First-principles data

r2SCAN gives TaMoO4 in Cmmm a shear modulus of 81 GPa and a Young's modulus of 219 GPa.
r2SCAN predicts that KBC6H2 in #12 has a net magnetic moment of 0.0 μB per atom.
Measurements on YbAl3 (Pm-3m) find a shear modulus of 73.6 GPa (polycrystal, 295 K, resonant ultrasound spectroscopy) and a Young's modulus of 174 GPa (polycrystal, 295 K, resonant ultrasound spectroscopy). PBEsol predicts that YbAl3 in #221 has a shear modulus of 68 GPa and a Young's modulus of 156 GPa.
r2SCAN, from the Fermi surface gives TaNiAl in #63 a mean plasma frequency of 1.96 eV.
r2SCAN+rVV10 gives W3TeS5 in #6 an energy of the cheapest swap of two unlike atoms of 9.17 eV.
r2SCAN gives the dilute limit of Cu doping in Nb9B2N8 in #187 a heat of solution of Cu of 1.25 eV, a heat of solution of Cu at saturation of 1.25 eV, a change of volume by one atom of Cu of -2.4 Å³ and an excess of the heat at saturation over that from the element of 0.00 eV.
the study of adsorption in HSE06 (starting from r2SCAN+rVV10's structures) predicts that the (120) facet of K2VSbSe2S3 in #40 has an adsorption energy of H by HSE06 of -0.21 eV.
the study of doping limits (r2SCAN, against HSE06's band edges) predicts that CuP15 in #14 has a p-type doping limit above the valence-band top of 0.76 eV, a n-type doping limit below the conduction-band bottom of 0.58 eV and a lower doping limit of 0.58 eV.
r2SCAN predicts that LiReAl2 in P4/mmm has a density of 7.11 g/cm³, a cohesive energy of 4.26 eV/atom and a states at Fermi level of 0.39 per eV per atom.
r2SCAN+U predicts that Cu2Mo3O12 in #167 has a net magnetic moment of 0.2 μB per atom.
HSE06 gives Cu2Ti5O11 in P-1 a computed least direct gap of 2.42 eV.
RPBE predicts that the (100) facet of ordered OsGe0.25Si0.75 in #4 (remark: on (100), next to Os) has an energy of CH4's fragments side by side in RPBE of 0.29 eV.
r2SCAN gives IrGe in Pnma a bulk modulus of 185 GPa.
r2SCAN predicts that Cs2B3C13 in #191 has a density of 2.76 g/cm³, an energy above competing phases of 31 meV/atom, a cohesive energy of 6.73 eV/atom and a states at Fermi level of 0.18 per eV per atom.
r2SCAN predicts that Cu2ZrSiS5 in C2 has a formation energy of -0.9 eV per atom.
r2SCAN gives CuNbO3 in #12 a formation energy of -2.1 eV per atom.
r2SCAN+rVV10 predicts that ordered Mg0.9375Zn0.0625O in #229 has a net magnetic moment of 0.0 μB per atom.
r2SCAN predicts that NaSr2(SO4)(SeO4)(OH) in #152 has a net magnetic moment of 0.0 μB per atom.
r2SCAN predicts that the (100) facet of La2SiO3S2 in #87 has a surface energy of 0.8 J/m².
r2SCAN+rVV10 gives Ag2MgSn2Cl8 in #2 a shear modulus of 9 GPa and a Young's modulus of 25 GPa.
r2SCAN gives RhIrGe in #62 a formation energy of -0.3 eV per atom.
r2SCAN predicts that BaAcSiO3N in #62 has a shear modulus of 43.2 GPa and a Young's modulus of 114 GPa.
r2SCAN+U predicts that HfV11O30 in #6 has a computed band gap of 0.9 eV.
PBEsol gives Ni6CuZnN2 in Pm-3m a density of 8.37 g/cm³, an energy above competing phases of -2 meV/atom and a states at Fermi level of 0.96 per eV per atom.